{"formula": "Ga3Al2Sb3Bi2", "sg": "R3m", "case": "-2% biaxial strain in the (0001) plane", "xc": "PET-OMat-S (machine-learned potential)", "volume [Å³ per atom]": 30.5}
{"formula": "IrCu2", "sg": "P-3m1", "xc": "PET-OMAD-S (machine-learned potential)", "lowest optical phonon at the zone centre (negative if imaginary) [cm⁻¹]": 93.65}
{"formula": "Ge13Si", "sg": "R3m", "case": "-3% biaxial strain in the (10-10) plane", "xc": "PBEsol", "energy relative to the unstrained cell [meV/atom]": 21.09, "mean in-plane stress, positive in tension [GPa]": -5.105}
{"formula": "Ir2NiCu", "sg": "I4/mmm", "xc": "MACE-MPA-0 (machine-learned potential)", "remark": "without LO-TO splitting", "highest zone-center phonon [cm⁻¹]": 226}
{"formula": "moschelite (HgI)", "sg": "I4/mmm", "xc": "LDA", "computed band gap [eV]": 1.31, "lab value": "band gap = 2.37 eV (at 300 K, by optical absorption, on a single crystal)"}
{"formula": "Sr2TiSnO6", "sg": "I4/m", "xc": "SevenNet-l3i5+D3(BJ) (machine-learned potential)", "volume [Å³ per atom]": 12.7}
{"formula": "W2Fe4O9", "sg": "P-3c1", "xc": "PBE+U", "formation energy [eV per atom]": -1.61}
{"formula": "VMn2Al", "sg": "P42/mmc", "xc": "MACE-MPA-0 (machine-learned potential)", "volume [Å³ per atom]": 12.4}
{"formula": "SnSi2", "sg": "Imm2", "xc": "LDA", "lowest optical phonon at the zone centre (negative if imaginary) [cm⁻¹]": 73.24}
{"formula": "SrGe2SiS5", "sg": "Cm", "xc": "HSE06@PBE", "computed band gap [eV]": 1.51}
{"formula": "gamma-CuI", "sg": "F-43m", "case": "at 8 GPa", "xc": "PBEsol+U", "volume [Å³ per atom]": 23.6, "lab value": "CuI (F-43m) at ambient pressure: volume = 29.08 Å³/atom (diffraction)"}
{"formula": "Ta3VO10", "sg": "Pm", "case": "-2% uniaxial strain along [010]", "xc": "PBE", "lattice constant a [Å]": 3.936, "lattice constant b [Å]": 3.741, "lattice constant c [Å]": 12.96, "density [g/cm³]": 6.561, "mean distance to the nearest neighbour [Å]": 1.850, "shortest distance from O to its first shell of neighbours [Å]": 1.608}
{"formula": "ordered CdSe0.4Te0.6", "sg": "R3m", "xc": "r²SCAN", "formation energy [eV per atom]": -0.62}
{"formula": "CaSrHf2O6", "sg": "Amm2", "xc": "r²SCAN", "computed smallest direct gap [eV]": 4.791}
{"formula": "Cs2SiTe4", "sg": "P-1", "xc": "PET-MAD-S 1.6 (machine-learned potential)", "remark": "without LO-TO splitting", "highest zone-center phonon [cm⁻¹]": 407}
{"formula": "Sr3SSe2", "sg": "P-6m2", "xc": "r²SCAN+D4", "electron effective mass [electron masses]": 0.65}